| Crystal | Space group | Case | Theory | Remark | Average volume per atom [Å^3/atom] | measured |
|---|---|---|---|---|---|---|
| ordered Hf0.5Zr0.5N | P4/mmm, no. 123 | +3% biaxial strain in the (001) plane | MS2 | - | 12.2 | - |
| bismuth tantalum oxide (BiTaO4) | Cmmm, no. 65 | - | MACE-MPA-0 (machine-learned potential) | - | 14.6 | BiTaO4 (Pnna): volume 13.72 Å³/atom (diffraction) |
| WGeSiO6 | P2 | +2% biaxial strain in the (001) plane | PET-MAD-S 1.6 (machine-learned potential) | - | 15.9 | - |
| lanthanum gallium oxide (LaGaO3) | Imma, no. 74 | - | MACE-MPA-0+D3(BJ) (machine-learned potential) | - | 11.9 | LaGaO3 (Pnma): volume 11.78 Å³/atom (diffraction) |
| Ti2CO2 | I-4m2 | - | SevenNet-0+D3(BJ) (machine-learned potential) | doubtful: it relaxed to a cell whose proportions differ from the given one's by over 8% | 11.3 | - |
| Na6CS | Pmmm | at 1.5 GPa | PET-MAD-S 1.6 (machine-learned potential) | - | 24.7 | - |
| niobium zirconium titanium oxide (NbZrTi2O8) | I-4m2, no. 119 | - | MACE-MPA-0 (machine-learned potential) | - | 12.3 | - |
| Cd3Se3O10 | P21 | -1.5% biaxial strain in the (010) plane | PET-MAD-S 1.6 (machine-learned potential) | - | 14.1 | unstrained Cd3Se3O10 (P21): volume 14.24 Å³/atom (293 K, diffraction) |
| indium telluride (InTe) | P6_3/mmc, no. 194 | - | PET-MAD-S 1.6+D3(BJ) (machine-learned potential) | - | 35.4 | InTe (Fm-3m): volume 29.22 Å³/atom (diffraction) |
| NbSi3C2Ge2 | Amm2, no. 38 | - | PBEsol | - | 15.7 | - |
| Sn2CO6 | C222, no. 21 | - | PBEsol+D3(BJ) | - | 16.1 | - |
| lanthanum scandium aluminum oxide (La2ScAlO6) | I4/m, no. 87 | +2% uniaxial strain along [100] | MACE-MPA-0+D3(BJ) (machine-learned potential) | - | 12.1 | - |
| intermetallic AuIn2 | R3m, no. 160 | -1.5% uniaxial strain along [0001] | PET-OMAD-S (machine-learned potential) | - | 22.7 | unstrained AuIn2 (Fm-3m): volume 22.91 Å³/atom (diffraction) |
| intermetallic TiNi | P4/nmm, no. 129 | +1% biaxial strain in the (001) plane | PBEsol | - | 13.3 | unstrained TiNi (P21/m): volume 13.73 Å³/atom (diffraction) |
| ordered Ge0.25Si0.75O2 | Cmmm, no. 65 | - | SevenNet-0 (machine-learned potential) | - | 8.4 | - |
| iron cobalt fluoride (FeCoF4) | Cmmm, no. 65 | - | vdW-DF-C09 | - | 11.6 | - |
| ordered W0.5Mo0.5SSe | P-6m2, no. 187 | at 6 GPa | GFN1-xTB (tight binding) | - | 16.7 | - |
| gold aluminum oxide (AuAlO2) | R-3m, no. 166 | started as C2/m | PBEsol | - | 11.1 | - |
| A15 Ti3Ir | Pm-3n | -0.8% uniaxial strain along [111] | PBE | - | 15.8 | unstrained Ti3Ir (Pm-3n): volume 15.71 Å³/atom (diffraction) |
| gallium aluminum phosphide (Ga5AlP6) | P3m1, no. 156 | - | SevenNet-l3i5 (machine-learned potential) | - | 20.9 | - |
| BaZrO2Cl2 | P4mm, no. 99 | at 16 GPa | PET-OMat-S (machine-learned potential) | - | 16.0 | - |
| zinc-blende CdS | - | - | PBEsol | - | 24.8 | volume 24.81 Å³/atom (diffraction) |
| scandium telluride (ScTe) | P6_3/mmc, no. 194 | +1.5% uniaxial strain along [11-20] | PBEsol | - | 24.5 | unstrained ScTe (P63/mmc): volume 24.71 Å³/atom (293 K, diffraction) |
| Ti2Ta2NbVC6 | Amm2, no. 38 | -3% uniaxial strain along [001] | CHGNet 0.3.0 (machine-learned potential) | - | 10.6 | - |
| ReO3-type WO3 | - | -3% uniaxial strain along [110] | MACE-MPA-0 (machine-learned potential) | - | 14.2 | unstrained WO3 (P21/c): volume 13.24 Å³/atom (diffraction) |
| ordered GeS0.25Se0.25Te0.5 | C2/m, no. 12 | at 2 GPa | PET-OMat-S (machine-learned potential) | - | 23.3 | - |
| Ca2CuO2Cl2 | I4/mmm, no. 139 | +2% biaxial strain in the (001) plane | LDA | - | 15.1 | unstrained Ca2CuO2Cl2 (I4/mmm): volume 15.99 Å³/atom (diffraction) |
| chromium antimonide (CrSb) | P6_3/mmc, no. 194 | started as wurtzite | MACE-MPA-0 (machine-learned potential) | - | 26.2 | - |
| LaNbSe4 | P-4m2 | at 4.5 GPa | PBEsol | - | 23.6 | - |
| ordered Sn0.25Ge0.25Si0.5O2 | Immm, no. 71 | -2% uniaxial strain along [100] | rigid-ion Morse (force field) | - | 9.4 | - |
| zinc-blende GaN | - | +1.2% biaxial strain in the (001) plane | LDA | - | 11.3 | unstrained GaN (P63mc): volume 11.52 Å³/atom (diffraction) |
| CSi9 | R3m, no. 160 | - | PET-OMAD-S (machine-learned potential) | - | 18.0 | - |